Computed values

Task: estimate the rev-vdW-DF2 result for CsGdCdSe3 (Cmcm, No. 63) (remark: in its own antiferromagnetic order).
Answer: net magnetization 0.00 Bohr magnetons per atom

Task: estimate the B3LYP result for niobium pentaiodide (P-1, No. 2) (remark: it relaxed far from the starting structure).
Answer: lattice parameter a 11.781 Å, lattice constant b 12.649 Å, c 14.912 Å, unit cell angle ∠(b, c) 113.04 deg, lattice angle β 90.18 deg and lattice angle γ 117.05 deg
When it is measured, a = 7.591, b = 10.322, c = 6.977 Å (X-ray diffraction, on the paper's own axes).

Q: What does GGA-PBEsol give for KInSe2 (C2/c, No. 15)?
A: The volume is 31.5 Å³ per atom.
In experiments on it, the volume is 31.17 Å³/atom (diffraction).

Q: What does HSE06 hybrid DFT give for sodium magnesium fluoride (Pnma, No. 62)?
A: The calculated band-gap energy is 9.25 eV.